Computed values

Experimentally, In (I4/mmm) has a volume of 25.49 Å³/atom (diffraction). At the GGA-PBEsol level, In (I4/mmm) shows a volume of 25.1 Å³/atom. At the r2SCAN+D3(BJ) level, Mo4Se3Te5 (Pm, no. 6) (at 8 GPa) shows a volume of 21.1 Å³/atom. As measured, unstrained Ba2LaNbO6 (C2/m) has a volume of 16.10 Å³/atom (diffraction). According to GGA-PBEsol, Ba2LaNbO6 (C2/m) (-1% biaxial strain in the (100) plane) has a volume of 15.7 Å³/atom. According to PW91, HfTi2NbN4 (P2/m) (at 16 GPa) has a volume of 10.0 Å³/atom. According to SevenNet-0 (machine-learned potential), Ge3Si (P-4m2) has a volume of 22.7 Å³/atom. Experiment gives GaN (P63mc) a volume of 11.52 Å³/atom (diffraction). According to GGA-PBEsol, zinc-blende GaN (F-43m) has a volume of 11.4 Å³/atom. At the vdW-DF-C09 level, PZT 50/50 (Pmm2, no. 25) shows a volume of 13.5 Å³/atom. At the PBE+D3(BJ) level, Hf2S3Se (P3m1, no. 156) shows a volume of 22.5 Å³/atom. Experimentally, Si (Fd-3m) has a volume of 20.02 Å³/atom (298 K, diffraction). According to GGA-PBEsol, diamond cubic Si (Fd-3m) has a volume of 20.1 Å³/atom. In experiments on NaNiO2 (C2/m), the volume is 9.98 Å³/atom (diffraction). At the PET-OMat-S (machine-learned potential) level, sodium nickel oxide (P2_1/c, no. 14) shows a volume of 10.2 Å³/atom. According to GFN1-xTB (tight binding), Al8As7Sb (Pm, no. 6) (+2.4% uniaxial strain along [010]) has a volume of 22.2 Å³/atom. At the GGA-PBEsol level, MoW2O9 (Cmmm, no. 65) shows a volume of 14.9 Å³/atom. At the PET-OMat-S (machine-learned potential) level, Nb2TaP3 (C2/m, no. 12) shows a volume of 16.3 Å³/atom. At the GGA-PBEsol level, InGa2AlSb4 (P1) (P1 order with 67% unlike pairs) shows a volume of 30.3 Å³/atom. According to GGA-PBE, PbCd3Se2Te2 (Pm) (-2.4% biaxial strain in the (010) plane) has a volume of 34.4 Å³/atom. At the MACE-MPA-0 (machine-learned potential) level, VCrP2 (Imm2, no. 44) shows a volume of 12.7 Å³/atom.